Crystal & Symmetry & Case & Functional & Result & experiment \\
\hline
LiAgSe & F-43m & - & DFT-PBEsol & lowest ω$_{opt}$(Γ) (< 0 if imaginary) 125.0 cm⁻¹ & - \\
Ta$_4$Co$_7$Rh & P$\bar{1}$ & - & DFT-r2SCAN & volume per atom 13 Å³/atom & - \\
emplectite CuBiS$_2$ & - & - & DFT-PBEsol & volume per atom 21 Å³/atom & volume = 21.81 Å³/atom (diffraction) \\
Tl3Ga3SeS2Te3 & P1 & - & DFT (LDA) & volume per atom 27 Å³/atom & - \\
Ca$_2$SnO$_4$ & Pbam & - & DD-r2SCANH & calculated E$_{gap}$ 5.7 eV & band gap = 5.05 eV \\
Ba3As2P4N8O6 & P-1 & +2.4% uniaxial strain along [001] & r2SCAN+SOC & strain energy 3.853 meV per atom; uniaxial tensile stress (negative in compression) 3.747 GPa & - \\
Ga$_2$AlPAs$_2$ & I$\bar{4}$m2 & +1.6% biaxial strain in the (001) plane & DFT-r2SCAN & lowest ω$_{opt}$(Γ) (< 0 if imaginary) 93.09 cm⁻¹; lattice thermal conductivity (κ$_{xx}$ + κ$_{yy}$ + κ$_{zz}$)/3 at 300 K 42.49 W m⁻¹ K⁻¹; in-plane (⊥ c) lattice thermal conductivity at 300 K 48.29 W m⁻¹ K⁻¹; mean phonon thermal conductivity κ$_{ph}$ at 300 K, excluding phonon-isotope scattering 43.58 W m⁻¹ K⁻¹ & - \\
Co$_2$FeSi & Fm$\bar{3}$m & - & DFT-HSE06 & electronic DOS in a window of about ±0.2 eV centered on the Fermi energy 0.115 states/eV per atom; spin polarization near the Fermi level 100 %; highest spin moment of any atom 3.312 μB & ordered moment = 2.6 μB (L2_1 full Heusler, for Fe, 300 K, XMCD at L2) \\